Calculated properties

[PBE] cubic PbVO3, alternating spin-up and spin-down (110) planes: atomic volume = 12 A^3/atom [experiment: PbVO3 (P4mm): volume 13.49 Å³/atom (293 K, diffraction)]
[SevenNet-l3i5 (machine-learned potential)] TaNbO5 (space group P2/m): atomic volume = 14 A^3/atom